DFT results

compound; symmetry; system; measured; method; VBM depth below vacuum [eV]
(001)-oriented orthorhombic tantalum(V) nitride surface; -; 10.3 Å thick; Ta3N5 (orthorhombic, Cmcm): ionisation energy 6.2 eV (nanostructure, UPS); PBE0@PBE; 5.84
(010)-oriented aluminum niobate surface; Pbcn; 11.3 Å thick; -; DFT (r2SCAN); 7.10
(110)-oriented LiSi2N3 surface; Cmc21; 13.8 Å thick; -; DFT (PBEsol); 5.60
arsenic telluride; C2/m; two-dimensional (2D) nanosheet, layer count 3; -; PBE+D3(BJ); 4.73
(100)-oriented hafnium oxide surface; P42/nmc; 5.3 Å thick; -; DFT (PBE); 4.71
stishovite (silica); P42/mnm; (100)-oriented surface, 8.4 Å thick; SiO2 (amorphous): ionisation energy 9.4 eV; RPBE+D3; 8.54
(100)-oriented InAlN2 surface; Pna21; 14.3 Å thick; -; HSE06@PBE; 6.15
(001)-oriented hafnium germanate surface; I41/a; 5.3 Å thick; -; DFT (PBE); 7.34
(11-20)-oriented Zn5S2Se2Te surface; R3m; 7.9 Å thick; -; DFT (PBEsol); 5.56
(010)-oriented rubidium sulfide surface; Pnma; 10.1 Å thick; -; SCAN; 2.96
antimony telluride; R-3m; two-dimensional (2D) nanosheet, 1L nanosheet; -; DFT (LDA); 5.11
Pb2O3; Cmcm; (010) surface, 22.2 Å film; -; vdW-DF2; 5.34
(010)-oriented Ge2N2O surface; Cmc21; 8.8 Å thick; -; HSE06@PBE; 7.47
(11-20)-oriented Li4SSe surface; R-3m; 4.2 Å thick; -; DFT (PBE); 5.17
(010)-oriented In4P2AsSb surface; Cm; 8.6 Å thick; -; DFT (PBEsol); 4.97
indium phosphide; -; (110)-cut slab, ca. 8 Å thick; -; HSE03; 5.54